formula	symmetry	expt.	functional	remark	result
BaMg(CO3)2	R-3c	BaMg(CO3)2 (R32): volume = 12.19 Å³/atom (diffraction)	HSE06+D3	-	atomic volume 12.0 A^3/atom
LuFeCoGe2	I-4m2	-	r2SCAN	-	net magnetic moment μ 0.86 μB/atom
Y2Ni2I	No. 194	-	a learned potential, on slabs that it relaxed and DFT didn't	-	⟨γ⟩_Wulff (MLIP-relaxed slabs, not DFT-relaxed) 0.80 J/m2; relative area of the predominant {hkl} family on the equilibrium crystal shape (ECS), from MLIP-optimized slabs without DFT reoptimization 50 %; flatness of the equilibrium crystal shape from slabs relaxed with a machine-learning potential rather than DFT 2.29; elongation of the equilibrium crystal shape from slabs relaxed with a machine-learned potential rather than DFT 1; sphericity Ψ of the Wulff construction from slabs optimized with a machine-learned interatomic potential and not with DFT 0.83
CuCr2O7	No. 2	-	r2SCAN+U	the magnetic order is undecided	maximum atomic magnetic moment μ_max 0.66 μ_B; saturation magnetic polarisation Js 0.08 T; energy gain of the FM state over the most stable alternative spin configuration 0.0 meV per magnetic atom